1. Ni3Pd (space group Imm2): LDA electronic DOS in a window of about ±0.2 eV centered on the Fermi energy 1.951 states/eV per atom, ⟨v_F⟩ 1.927 10⁵ m/s, spin polarization ratio near the Fermi energy -81.64 %, highest spin moment of any atom 0.707 μ_B
2. V5Ge3 (space group P63/mcm), -3% biaxial strain in the (0001) plane: PBEsol volume per atom 13.0 Å³ per atom; vs lab value: unstrained V5Ge3 (P63/mcm): volume = 14.23 Å³/atom (diffraction)
3. Fe2NiSn (space group P4/mmm): HISS volume per atom 14.4 Å³ per atom
4. ScRh4Ga3 (space group R-3m): MACE-MPA-0 (machine-learned potential) compression modulus 181 GPa
5. Xe (space group P63/mmc): SevenNet-l3i5+D3(BJ) (machine-learned potential) compression modulus 7 GPa; vs lab value: bulk modulus = 4.3 GPa (hcp)
6. La3FeO6 (space group Cmc21), magnetic ordering: ferromagnetic: WC (remark: doubtful: it includes the strain energy of another functional's geometry) formation energy from the elements -2.95 eV atom⁻¹
7. Nb2WMo4 (space group Fmm2), +1.2% uniaxial strain along [010]: PBEsol volume per atom 16.0 Å³ per atom
8. Ti6O (space group P-31m): GFN1-xTB (tight binding) volume per atom 15.8 Å³ per atom; vs lab value: volume = 15.43 Å³/atom (diffraction)
9. Sr2CrTaO6 (space group Fm-3m), magnetic ordering: ferromagnetic: r²SCAN magnetic moment per atom 0.30 μ_B/atom
10. LaSn2BiO6 (space group R-3), +1% uniaxial strain along [11-20]: HSE06@PBE (remark: doubtful: the k-points may have missed a band edge, or a crossing of bands) calculated energy band gap 2.19 eV
11. Cd4PbS5 (space group R3m): PBEsol calculated direct gap E_g,dir 1.267 eV
12. SiSe2 (space group C2/m): PBEsol mean distance between the selenium site and the 3 closest atoms 2.474 Å
13. Ba2BiNbO6 (space group I4/m): MACE-MPA-0+D3(BJ) (machine-learned potential) formation energy from the elements -2.66 eV atom⁻¹
14. Ga7AlTeSe7 (space group P3m1), +0.5% uniaxial strain along [1-100]: HSE06+D3 average strain perpendicular to the loading direction -0.067 %
15. NiPdSi2O8 (space group Imm2): r²SCAN density 5.553 g/cc, avg. NN distance r_NN 1.782 Å, unit-cell parameter a 6.039 Å, b 6.097 Å, unit cell dimension c 5.674 Å, mean distance between the silicon site and the 6 closest atoms 1.791 Å
16. BaSrGa6AlIn (space group Imm2), (010) biaxial strain, ε = +1%: r²SCAN (remark: doubtful) electronic DOS in a window of about ±0.4 eV centered on the Fermi energy 0.285 states/eV per atom, E(ε) − E(0) 1.209 meV/atom